Computed values

| crystal | symmetry | case | method | remark | result | experimental value |
|---|---|---|---|---|---|---|
| MgZn3S4 (magnesium zinc sulfide) | Pmm2 | +3% (001) biaxial strain | GGA-PBE | - | longest distance from Zn to its first shell of neighbours 2.393 Å; strain normal to the (001) plane -3.780 % | - |
| ZrTiN2 (zirconium titanium nitride) | P4/mmm | - | PET-OMAD-S (machine-learned potential) | - | volume 10.7 Å³/atom | - |
| GeSe | - | sheet, +1% biaxial strain in its plane | DFT-LDA | - | lowest optical phonon at the zone centre (negative if imaginary) 71.59 cm⁻¹ | - |
| HgTiN2 | P63/mmc | - | GGA-PBEsol | - | volume 16.2 Å³/atom | - |
| ZrSe2 (zirconium(IV) selenide) | P-3m1 | uniaxial strain ∥ [11-20]: -4.5%, transverse dimensions constant | GFN1-xTB (tight binding) | doubtful: it relaxed to a cell whose proportions differ from the given one's by over 8%; without LO-TO splitting | highest zone-center phonon 211 cm-1 | - |
| RbNaH2O2 | Pm | +3% (001) biaxial strain | PBE0 | - | calculated smallest direct gap 4.815 eV | - |
| Zr2N2S | P63/mmc | - | HSE06@PBE | - | calculated smallest direct gap 2.825 eV | - |
| NbW2MoSe8 (niobium tungsten molybdenum selenide) | Pmm2 | - | GFN1-xTB (tight binding) | - | bulk modulus 51 GPa | - |
| HfFeCo3Ni3 | P4mm | - | GGA-PBEsol | doubtful: it includes the strain energy of another functional's geometry | formation energy -0.17 eV/atom | - |
| Mg3Zn2Cd3Te8 (magnesium zinc cadmium telluride) | Pm | - | r2SCAN meta-GGA | - | formation energy -0.74 eV/atom | - |
| Au2I3 (gold iodide) | R-3c | under 8 GPa | AM05 | - | density of states within about 0.2 eV of the Fermi level 0.674 states/eV per atom | - |
| W (wolfram) | P6_3/mmc | - | GGA-PBEsol | - | volume 16.0 Å³/atom | W (Im-3m): volume = 15.85 Å³/atom (diffraction) |
| SiGe5N8 | I-4 | +2% (001) biaxial strain | HSE06@PBE | - | calculated band gap 3.10 eV | - |
| Sc2RuFeO6 (scandium ruthenium iron oxide) | R3 | - | PET-OMat-S (machine-learned potential) | - | lowest optical phonon at the zone centre (negative if imaginary) 170.7 cm⁻¹ | - |
| ZnC2Se2 | Pc | under 8 GPa | GGA-PBEsol | - | longest distance from Se to its first shell of neighbours 2.041 Å; change in volume -9.472 % | - |
| TiVSi4 (titanium vanadium silicide) | Amm2 | - | GGA-PBE | - | density 4.262 g/cm³; mean distance to the nearest neighbour 2.484 Å; lattice constant a 3.569 Å; lattice constant b 3.485 Å; lattice constant c 13.23 Å; mean distance from the V site to its 10 nearest neighbours 2.610 Å | - |
| PtCo2Si3 (platinum cobalt silicide) | P4/mmm | - | GGA-PBEsol | - | formation energy -0.42 eV/atom | - |
| BiSbSeTe2 | - | sheet, +2% in-plane biaxial strain | PET-MAD-S 1.6 (machine-learned potential) | - | lowest optical phonon at the zone centre (negative if imaginary) 36.06 cm⁻¹ | - |
| Ba2CoNiSe4 (barium cobalt nickel selenide) | P4mm | - | GGA-PBE | - | magnetic moment 0.07 μB/atom | - |
| NbWC | P4/nmm | - | GGA-PBEsol | - | density of states within about 0.2 eV of the Fermi level 0.474 states/eV per atom | - |
| VNb3P4 (vanadium niobium phosphide) | Pmm2 | - | DFT-LDA | doubtful | density of states within about 0.2 eV of the Fermi level 0.291 states/eV per atom | - |
| Ga2Te2ClI | - | sheet | HSE03 | doubtful | electron affinity 4.10 eV | - |
| GeBiInTe4 | - | sheet, +1% in-plane biaxial strain | SevenNet-l3i5 (machine-learned potential) | - | energy relative to the unstrained cell 1.166 meV/atom; mean in-plane stress, positive in tension 0.791 N/m | - |
| Sr2TiMnSe6 (strontium titanium manganese selenide) | Fm-3m | - | revPBE | - | magnetic moment 0.36 μB/atom | - |